crystal & symmetry & case & method & volume [Å³/atom] & observed \\
\hline
B$_{2}$TeO$_{6}$ & P$\bar{3}$ & - & r2SCAN & 11.0 & - \\
(AsF$_{5}$)$_{15}$(PF$_{5}$) & P$\bar{6}$m2 & - & rev-vdW-DF2 & 15.1 & - \\
Sr$_{3}$Cd$_{3}$Si$_{4}$O$_{14}$ & P1 & - & r2SCAN & 14.6 & - \\
KSn$_{2}$Ge$_{3}$ & Amm2 & - & r2SCAN & 28.5 & - \\
Ba$_{2}$ZnO$_{2}$F$_{2}$ & Cmce & - & r2SCAN & 16.4 & - \\
MgHf$_{2}$ZnAl$_{8}$ & Pmmm & - & r2SCAN & 16.8 & - \\
Ta$_{17}$Se$_{3}$S$_{4}$ & P4mm & - & r2SCAN+rVV10 & 17.7 & - \\
cubic Mg$_{3}$As$_{2}$ & Ia$\bar{3}$ & NSP calculation & r2SCAN+rVV10 & 23.4 & Mg3As2 (Ia-3): volume = 23.43 Å³/atom (diffraction) \\
Th$_{3}$Co$_{3}$Sb$_{4}$ & I$\bar{4}$3d & - & r2SCAN+rVV10 & 22.1 & volume = 21.93 Å³/atom (diffraction) \\
NiAlO(AsO4) & Pnma & - & r2SCAN+U & 10.8 & - \\
LiZn$_{6}$Mo$_{16}$TcO$_{56}$ & P1 & - & r2SCAN & 18.1 & - \\
Nd$_{3}$Si$_{6}$N$_{11}$ & P4bm & - & HSEsol & 12.1 & - \\